First-principles data

orthorhombic C₁₃H₁₆Ru in P2₁2₁2₁ (at 4 GPa) was studied in HSE06+D3, where its lattice parameter a equals 7.305 angstrom, its unit cell dimension b equals 10.29 angstrom, its lattice parameter c equals 11.48 angstrom, its D_calc equals 2.104 g cm⁻³, its average distance from each atom to its closest neighbor equals 1.128 angstrom and its minimum first-shell coordination distance d_min of C equals 1.074 angstrom. Measurements on C13H16Ru (P212121) find a = 7.83, b = 11.043, c = 12.354 Å (150 K, diffraction, on the paper's own axes).
rhombohedral Zr₆W in R3̄ was studied in r2SCAN, where its lattice parameter a equals 13.09 angstrom, its lattice parameter c equals 3.113 angstrom, its D_calc equals 7.885 g cm⁻³ and its average distance from each atom to its closest neighbor equals 2.832 angstrom.
β-quartz silica (+1.2% uniaxial strain along [0001]) was studied in HSE06, where its lattice parameter a equals 5.039 angstrom, its lattice parameter c equals 5.609 angstrom, its D_calc equals 2.427 g cm⁻³, its average distance from each atom to its closest neighbor equals 1.609 angstrom, its minimum first-shell coordination distance d_min of Si equals 1.609 angstrom and its distance from silicon to the furthest atom in its first coordination sphere equals 1.609 angstrom. In the lab, unstrained SiO2 (β-quartz, P6222) shows a = 5.01, c = 5.47 Å (high-temperature phase) and a density of 2.533 g/cm³.
monoclinic copper pyrophosphate (Cu₂P₂O₇) in P2₁/c was studied in r2SCAN, where its lattice parameter a equals 4.557 angstrom, its unit cell dimension b equals 9.940 angstrom, its lattice parameter c equals 5.381 angstrom, its D_calc equals 4.210 g cm⁻³, its average distance from each atom to its closest neighbor equals 1.596 angstrom and its β (conventional cell) equals 103.0 deg. Experiment gives Cu2P2O7 (C2/c) a density of 4.15 g/cm³.
Within r2SCAN, triclinic Ir₈Te₅S₇ in P1 (-1.2% biaxial strain in the (001) plane) is found to have a lattice parameter a of 6.330 angstrom, a unit cell dimension b of 6.496 angstrom, a lattice parameter c of 9.019 angstrom, a D_calc of 10.75 g cm⁻³, an average distance from each atom to its closest neighbor of 2.425 angstrom and a minimum first-shell coordination distance d_min of Te of 2.481 angstrom.
full-Heusler MnCo₂Si was studied in PBEsol, where its lattice parameter a equals 5.560 angstrom, its D_calc equals 7.763 g cm⁻³ and its average distance from each atom to its closest neighbor equals 2.408 angstrom. Experiment gives it a = 5.654 Å (L2_1 Heusler).
Within r2SCAN, rhombohedral Ca₄Ag₃Ge in R3̄m (at 3 GPa) is found to have a lattice parameter a of 5.058 angstrom, a lattice parameter c of 25.10 angstrom, a D_calc of 4.985 g cm⁻³, an average distance from each atom to its closest neighbor of 3.071 angstrom, a minimum first-shell coordination distance d_min of Ca of 3.051 angstrom and a distance from calcium to the furthest atom in its first coordination sphere of 3.588 angstrom.
cubic cesium hexafluorogermanate (Cs₂GeF₆) in Fm3̄m was studied in r2SCAN, where its lattice parameter a equals 8.983 angstrom, its D_calc equals 4.145 g cm⁻³ and its average distance from each atom to its closest neighbor equals 2.118 angstrom. When it is measured, a = 9.021 Å (I1_1) and the density is 4.1 g/cm³ (298 K).
Within PBEsol, orthorhombic GaAlPAs in Pmm2 is found to have a lattice parameter a of 3.932 angstrom, a unit cell dimension b of 3.935 angstrom, a lattice parameter c of 5.560 angstrom, a D_calc of 3.910 g cm⁻³, an average distance from each atom to its closest neighbor of 2.394 angstrom and a minimum first-shell coordination distance d_min of As of 2.437 angstrom.
Within r2SCAN, tetragonal RhPtCuAl₆ in P4mm is found to have a lattice parameter a of 4.228 angstrom, a lattice parameter c of 8.427 angstrom, a D_calc of 5.771 g cm⁻³ and an average distance from each atom to its closest neighbor of 2.528 angstrom.
Within r2SCAN+rVV10, rhombohedral ScGe₂BiTe₅ in R3m is found to have a lattice parameter a of 4.179 angstrom, a lattice parameter c of 54.27 angstrom, a D_calc of 6.295 g cm⁻³ and an average distance from each atom to its closest neighbor of 2.890 angstrom.
Within r2SCAN, rhombohedral Ge₃AsO₄F₃ in R3 (at 2 GPa) is found to have a lattice parameter a of 11.29 angstrom, a lattice parameter c of 4.546 angstrom, a D_calc of 4.112 g cm⁻³, an average distance from each atom to its closest neighbor of 1.798 angstrom, a minimum first-shell coordination distance d_min of As of 1.692 angstrom and a distance from arsenic to the furthest atom in its first coordination sphere of 1.693 angstrom.